Relaxed structures from a DFT study of InGaZnO4 (R3m) with La on 11.1% of the Ga sites (1.4×10²¹ cm⁻³); crystal with Ga and Zn in separate layers, periodic array of neutral dopants, at the undoped r2SCAN lattice

They can include metastable forms, forms that only their symmetry keeps from distorting, and reference structures, such as a clean host or a free molecule. Many lattices were held, and may come from another functional.

A doped cell (8 Ga, 9 In, 1 La, 36 O and 9 Zn atoms), relaxed in r2SCAN on the undoped crystal's lattice:
63
Lattice="-4.966 8.6013 0 9.932 0 0 4.966 -0.9557 -8.5883" pbc="T T T"
Zn 8.275 -0.945 -8.574
O 8.275 6.687 -8.477
O 4.96 0.981 -8.056
O 11.59 0.982 -8.056
O 1.66 6.668 -8.051
O 4.959 6.668 -8.052
O 8.276 0.976 -8.02
O 3.309 3.822 -8.03
O 6.599 3.812 -8.047
O 9.952 3.812 -8.046
La 8.273 6.693 -6.174
Ga 4.995 1.024 -6.059
Ga 8.276 0.957 -6.056
Ga 11.556 1.025 -6.059
O 3.309 1.908 -6.11
O 6.629 1.905 -6.055
O 9.921 1.906 -6.054
Ga 3.309 3.819 -6.068
Ga 6.581 3.762 -6.063
Ga 9.97 3.762 -6.063
O 8.275 4.475 -6.104
O 1.653 4.781 -6.079
O 4.966 4.781 -6.079
O 3.308 7.659 -6.109
O 0.266 7.801 -6.097
O 6.35 7.802 -6.096
Ga 1.728 6.687 -6.046
Ga 4.889 6.687 -6.046
O 8.275 0.939 -4.114
O 1.688 0.969 -4.104
O 4.93 0.968 -4.104
O 0.005 3.841 -4.1
O 3.309 3.806 -4.136
O 6.614 3.841 -4.101
O 1.665 6.683 -4.088
O 4.953 6.683 -4.089
O -1.657 6.686 -3.887
In 6.612 1.922 -3.081
In 9.938 1.922 -3.081
In 1.655 4.77 -3.057
In 4.963 4.77 -3.058
In 3.309 1.917 -3.021
In 3.309 7.64 -2.975
In 0.007 7.657 -2.974
In 6.611 7.657 -2.974
In 8.276 4.76 -2.945
O 6.597 0.042 -2.02
O 9.953 0.043 -2.021
O 8.275 2.842 -1.989
O 1.652 2.869 -1.988
O 4.967 2.869 -1.988
O 0.035 5.716 -1.955
O 3.309 5.68 -2.023
O 6.584 5.716 -1.955
O 3.309 0.039 -1.935
Zn 0.074 0.048 -0.079
Zn 6.545 0.049 -0.079
Zn 3.31 5.64 -0.087
Zn 1.656 2.867 -0.038
Zn 4.963 2.868 -0.038
Zn 8.275 2.871 -0.025
Zn -0.002 5.727 -0.01
Zn 6.621 5.727 -0.01
